{"compound": "trigonal Zn2SSe", "space_group": "#156", "system": "-1.5% [0001] uniaxial strain", "method": "GGA-PBEsol", "remark": "without LO-TO splitting", "top zone-centre optical mode [1/cm]": 309}
{"compound": "MnCr2S4", "space_group": "C2/m", "system": "+1.2% uniaxial strain along [010]", "observed": "unstrained MnCr2S4 (Fd-3m): ordered moment = 4.7 μB (powder, for Mn, 4.2 K, neutron diffraction)", "method": "GGA-PBEsol", "largest on-site spin moment [Bohr magnetons]": 3.603, "energy difference ΔE with respect to the unstrained lattice [meV per atom]": 0.734, "uniaxial tensile stress (negative in compression) [GPa]": 1.485}
{"compound": "ReO3-type molybdenum trioxide", "space_group": "#221", "system": "fixed OsO3 cell", "observed": "unstrained MoO3 (Pnma): Debye temperature = 340 K (calorimetric, specific heat)", "method": "PET-MAD-S 1.6 (machine-learned potential)", "isotropic aggregate VP [km s⁻¹]": 9.541, "isotropic aggregate VS [km s⁻¹]": 5.150, "Debye characteristic temperature from elastic data [K]": 728.1}
{"compound": "tetragonal LuNi2Si2", "space_group": "#139", "method": "PET-MAD-S 1.6 (machine-learned potential)", "lowest zone-center optical phonon frequency (negative if imaginary) [1/cm]": 123.9}
{"compound": "Cd2SSe", "space_group": "R-3m", "system": "+0.8% biaxial strain in the (0001) plane", "method": "PET-OMat-S (machine-learned potential)", "atomic volume [A^3/atom]": 22.5}
{"compound": "monoclinic Cr2VTe4", "space_group": "#12", "system": "(001) biaxial strain, ε = -1%", "method": "LDA", "density of states within about 0.2 eV of the Fermi energy [states/eV per atom]": 0.634, "spin polarization near the Fermi level [%]": 33.83, "largest on-site spin moment [Bohr magnetons]": 2.867}
{"compound": "alpha-PbO2-type germanium dioxide", "method": "GGA-PBEsol", "remark": "doubtful", "hole effective mass mh* harmonically averaged over directions [m_e]": 0.820}
{"compound": "hexagonal zinc selenide", "observed": "band gap = 2.8 eV (wurtzite)", "method": "LDA (VWN)", "theoretical energy band gap [eV]": 1.14}
{"compound": "cubic MgAg6Cl8", "space_group": "#225", "system": "(110) biaxial strain, ε = -0.8%", "method": "PET-OMAD-S (machine-learned potential)", "energy difference ΔE with respect to the unstrained lattice [meV per atom]": 0.353, "mean in-plane normal stress in the tension-positive convention [GPa]": -0.348}
{"compound": "tetragonal InNaO", "space_group": "#123", "system": "(001) biaxial strain, ε = +1.2%", "method": "LDA", "theoretical energy band gap [eV]": 0.00}
{"compound": "cubic bismuth chloride", "space_group": "#221", "observed": "BiCl3 (phase not stated): density = 4.7 g/cm³ (298 K)", "method": "GGA-PBEsol", "lattice constant a [Å]": 5.371, "theoretical density [g/cm^3]": 3.379, "⟨dNN⟩ [Å]": 2.686, "minimum first-shell coordination distance d_min of Cl [Å]": 2.686, "distance from chlorine to the furthest atom in its first coordination sphere [Å]": 2.686}
{"compound": "Ni2GaGe3", "space_group": "C2221", "method": "GGA-PBE", "net magnetic moment μ [μB/atom]": 0.00}
{"compound": "monoclinic Ti2TaVGe2Si6", "space_group": "#5", "system": "-1% [010] uniaxial strain", "method": "PET-OMat-S (machine-learned potential)", "energy difference ΔE with respect to the unstrained lattice [meV per atom]": 1.143, "uniaxial tensile stress (negative in compression) [GPa]": -2.564}
{"compound": "cubic VRuSi", "space_group": "#216", "method": "r2SCAN+rVV10", "density of states within about 0.2 eV of the Fermi energy [states/eV per atom]": 1.423, "average Fermi velocity [10⁵ m/s]": 2.412}
{"compound": "Zr2Ta5C7", "space_group": "C2/m", "system": "+0.8% uniaxial strain along [001]", "method": "MACE-MPA-0 (machine-learned potential)", "atomic volume [A^3/atom]": 11.7}
{"compound": "β-Sb2Te3", "space_group": "C2/m", "system": "at 1.5 GPa", "observed": "Sb2Te3 (R-3m) at ambient pressure: volume = 31.97 Å³/atom (302 K, diffraction)", "method": "PBE+D3(BJ)", "atomic volume [A^3/atom]": 29.4}